{"compound": "AuGaS2", "space_group": "R3m", "method": "PBEsol+D3(BJ)", "computed band gap Eg [eV]": 0.00}
{"compound": "chromium diantimonide(001) slab", "space_group": "Pnnm", "system": "6.3 Å thick film", "method": "PBEsol", "density of electronic states g(E) within roughly 0.2 eV on either side of the Fermi level [states/eV per atom]": 0.585, "spin polarisation near the Fermi level [%]": 0.55, "largest on-site spin moment [μ_B]": 3.413}
{"compound": "ScAlN2", "space_group": "Pna21", "system": "(010) surface, 13.7 Å film", "method": "r2SCAN+rVV10", "surface energy per unit area [J/m^2]": 2.09}
{"compound": "ordered Al₀.₇₅Ga₀.₂₅P₀.₇₅As₀.₂₅", "space_group": "Cm", "method": "r2SCAN", "ε∞ (isotropic average)": 8.066, "directionally averaged long-wavelength refractive index": 2.840}
{"compound": "Ba₂ZnO₃(001) slab", "space_group": "C2/c", "system": "18.7 Å thick film", "method": "PBEsol", "ionization potential [eV]": 4.16}
{"compound": "CsRb4Ca2As3", "space_group": "I4/mmm", "system": "(100) surface, 5.5 Å film", "method": "PET-OMat-S (machine-learned potential)", "surface energy per unit area [J/m^2]": 0.17}
{"compound": "ordered Sb₂S₁.₅Te₁.₅", "space_group": "Cm", "method": "MACE-MPA-0+D3(BJ) (machine-learned potential)", "formation enthalpy [eV per atom]": -0.21}
{"compound": "ordered Ga₀.₇₅In₀.₂₅N(010) slab", "space_group": "Cm", "system": "8.3 Å thick film", "method": "r2SCAN", "ionization potential [eV]": 5.77}
{"compound": "TiMo₂WFe₈", "space_group": "P3m1", "method": "EAM (force field)", "Voigt–Reuss–Hill shear modulus [GPa]": 88.27, "VRH-averaged elastic modulus E [GPa]": 232.4, "elastic stiffness constant C11 [GPa]": 342.0, "elastic stiffness constant C12 [GPa]": 149.3, "elastic stiffness constant C13 [GPa]": 145.1, "elastic stiffness constant C33 [GPa]": 334.4}
{"compound": "ordered In₀.₅Ga₀.₅P", "space_group": "Cm", "method": "r2SCAN", "remark": "doubtful", "average electron effective mass [mₑ]": 0.25, "lab value": "In0.5Ga0.5P (alloy, F-43m): electron mass 0.092 m_e (film, optically detected cyclotron resonance)"}
{"compound": "CuSe2", "space_group": "Pnnm", "system": "(010) surface, 15.3 Å film", "method": "PBE+D3(BJ)", "density of electronic states g(E) within roughly 0.2 eV on either side of the Fermi level [states/eV per atom]": 0.528}
{"compound": "ordered InP₀.₅As₀.₅(11-20) slab", "space_group": "P3m1", "system": "6.4 Å thick film", "method": "WC", "ionization potential [eV]": 5.29}
{"compound": "β-YPS", "system": "neutral Si vacancy (V_Si), 33 atoms per supercell", "method": "revPBE", "computed widest band gap in the vicinity of the Fermi level [eV]": 4.001, "computed energy separation between the highest filled and lowest empty states [eV]": 0.475}
{"compound": "ordered Mg₀.₅Hg₀.₅S₀.₇₅Se₀.₂₅", "space_group": "R3m", "method": "PBE", "formation enthalpy [eV per atom]": -0.75}
{"compound": "cubic antiperovskite Ca3GeO", "space_group": "Pm-3m", "method": "PBE", "atomic volume [Å³/atom]": 21.2, "lab value": "volume 21.14 Å³/atom (diffraction)"}
{"compound": "caesium triiodide(010) slab", "space_group": "Pnma", "system": "10.2 Å thick film", "method": "PBE0@PBE", "electron affinity χ [eV]": 3.28}
{"compound": "C15 YRh₂", "system": "La substitutional on Y (La_Y), 25% La doping", "method": "LDA", "density of electronic states g(E) within roughly 0.4 eV on either side of the Fermi level [states/eV per atom]": 0.718}
{"compound": "NbWSe₂Te₂", "space_group": "P3m1", "system": "vanadium substitutional on W, 1 in every 4 substituted", "method": "PBE+D3(BJ)", "ΔE_sub [eV]": -0.45}
{"compound": "PtAuZn₂Ge₂", "space_group": "R3m", "system": "Ga substitutional on Ge (Ga_Ge) (next to 1 Au, 3 Pt and 6 Zn), 1 in every 8 substituted", "method": "PBEsol", "ΔE_sub [eV]": -0.24}
{"compound": "tetragonal scheelite bismuth vanadium tetraoxide(001) slab", "system": "11.6 Å thick film", "method": "BLYP", "ionization potential [eV]": 7.03}
{"compound": "PbZnO₂", "space_group": "P4mm", "method": "r2SCAN", "remark": "doubtful", "orientationally averaged effective hole mass (harmonic average) [mₑ]": 0.840}
{"compound": "ordered Sn₀.₅Ge₀.₅Sb₂Te₃Se", "system": "atomically thin sheet", "method": "PBEsol", "mean nearest-neighbor separation [angstrom]": 2.889, "thickness between the outermost atoms [angstrom]": 10.97, "lattice parameter along the a axis [angstrom]": 4.188, "lattice constant b [angstrom]": 7.274, "average distance d_avg from Te to the 3 nearest atoms [angstrom]": 3.006, "average distance d_avg from Se to the 3 nearest atoms [angstrom]": 2.790}
{"compound": "MoCrS₂Se₂", "space_group": "P3m1", "method": "MACE-MPA-0+D3(BJ) (machine-learned potential)", "Voigt–Reuss–Hill shear modulus [GPa]": 19.88, "VRH-averaged elastic modulus E [GPa]": 52.57, "elastic stiffness constant C11 [GPa]": 185.2, "elastic stiffness constant C12 [GPa]": 51.53, "elastic stiffness constant C13 [GPa]": 15.25, "elastic stiffness constant C33 [GPa]": 39.38}
{"compound": "Ta₃MoS₆", "space_group": "R3", "method": "PBEsol", "density of electronic states g(E) within roughly 0.4 eV on either side of the Fermi level [states/eV per atom]": 0.527}